Calculated properties

Crystal  Space group  Case  Functional  Remark  Result  observed
rhombohedral Ba3Ti2Nb2O12  R3m, #160  -  r2SCAN  -  E_form -3.2 eV atom⁻¹  -
tetragonal BaSr2Ge4Se  I4/mcm, #140  -  HSE06  -  calculated electronic band gap 0.9 eV  -
tetragonal CsLiTe  P4/nmm, #129  -  G0W0 from r2SCAN  -  calculated E_g (G0W0) 3.91 eV  -
tetragonal MgCdZn2S4  I-42m, #121  (1 0 3) facet  r2SCAN  -  E_surf 0.7 J/m²  -
orthorhombic MnTi6SnO16  Cmm2, #35  -  r2SCAN+U  -  bulk elastic modulus 229 GPa  -
tetragonal TiCuBi  P4/nmm, #129  -  r2SCAN  the magnetic order is undecided  maximum magnetic moment on an individual atom 0.26 μ_B; spontaneous magnetization 0.00 T; Fermi-level spin polarization magnitude 0.00 %; E(lowest non-FM order) − E(FM) -1 meV per magnetic atom  -
monoclinic Lu3HfV4O12  P21/m, #11  neutral oxygen vacancy (Vac_O), O-rich growth conditions  r2SCAN  -  formation energy 6.1 eV  -
rhombohedral GaCrSe3  R3m, #160  -  r2SCAN+rVV10  -  mean atomic volume 22 Å³/atom  GaCrSe3 (Pnma): volume = 23.41 Å³/atom (diffraction)
alpha-dilithium oxide  -  -  r2SCAN  -  mean atomic volume 8 Å³/atom  volume = 8.19 Å³/atom (diffraction)
monoclinic Li4Sc3Zr7Ir8Cu3Sn6Sb4  Pm, #6  -  r2SCAN  -  bulk elastic modulus 137 GPa  -
hexagonal Pt2ZrAl  P63/mmc, #194  (10-11) facet  r2SCAN  -  work function 3.7 eV  -
orthorhombic Y2OS2  Pnma, #62  -  r2SCAN  -  shear modulus G 37 GPa; modulus of elasticity in tension 98 GPa  -
triclinic (As4SeS2)(As4S3)  P1, #1  -  r2SCAN+rVV10  -  magnetization M 0.0 μ_B/atom  -
tetragonal SrLaCo2N2  P42/nnm, #134  -  r2SCAN  -  bulk elastic modulus 113 GPa  -
cubic Mg15BeS16  I-43m, #217  -  r2SCANh  -  magnetization M 0.0 μ_B/atom  -
cubic CoNi3Si8  Pm-3m, #221  (1 1 1) facet  r2SCAN  on (111), O next to Si, H to Ni  r2SCAN E_act for H2O_ads dissociation 0.46 eV; energy barrier for dissociating gaseous H2O on the surface (r²SCAN) 0.19 eV; r2SCAN transition-state energy for H2O dissociation 0.19 eV  -
Ba2ZrTaO6  Fm-3m  (210) surface  r2SCAN  -  E_surf 1.3 J/m²  -
epsilon1-tricopper germanide  -  -  r2SCAN  -  bulk elastic modulus 144 GPa  -
orthorhombic Ti3Ir2O10  Cmmm, #65  -  r2SCAN  -  density 7.23 g/cm^3; formation energy ΔE_cp relative to the most competing phases 42 meV atom⁻¹; cohesive energy per atom 6.11 eV atom⁻¹; electronic density of states at the Fermi level N(E_F) 0.20 per eV per atom  -
calcium-ferrite-type CaGa2O4  Pnma, #62  -  HSE06  -  magnetization M 0.0 μ_B/atom  -
tetragonal BiSc2O2  I4/mmm, #139  -  r2SCAN  -  mean atomic volume 17 Å³/atom  -
orthorhombic Sc2OsSi2  Pbam, #55  non-spin-polarized  r2SCAN  -  density 6.75 g/cm^3; cohesive energy per atom 5.97 eV atom⁻¹; electronic density of states at the Fermi level N(E_F) 0.394 per eV per atom  -
monoclinic Lu4Si6P3N17  Cm, #8  -  r2SCAN  -  calculated electronic band gap 2.8 eV  -
Sc12Sb4N11  P-3m1  -  r2SCAN  -  mean atomic volume 14 Å³/atom  -
monoclinic Nb2WMo2O14  C2/c, #15  -  r2SCAN+rVV10  -  E_form -2.4 eV atom⁻¹  -
triclinic CuZn14Al9V8N32  P1, #1  -  HSE06  -  calculated electronic band gap 2.6 eV  -
tetragonal CsSc4FeOsTe2  P4/mmm, #123  -  r2SCAN  -  E_form -0.8 eV atom⁻¹  -
Sr8Ca8Y7Ru8O45(BO3)  P1  element: B  r2SCAN  -  mean B 1s core-level shift due to screening 2.28 eV  -
cubic Ti8N7  P4332, #212  dilute Cu solute  PBEsol  -  enthalpy of dissolution per Cu atom 2.91 eV; dissolution energy of copper at saturation 2.91 eV; Cu impurity relaxation volume Ω_rel 0.0 Å^3; enthalpy of solution at saturation relative to that from the pure element 0.00 eV  -
GdTaO4  P2/c  neutral O vacancy  r2SCAN  -  change in net spin moment caused by a single vacancy 0.00 μ_B  -
orthorhombic Ca7Al4Ge6  Cmmm, #65  -  PBEsol  -  magnetization M 0.0 μ_B/atom  -
trigonal GaSCl  P3m1, #156  -  r2SCAN+rVV10  -  magnetization M 0.0 μ_B/atom  -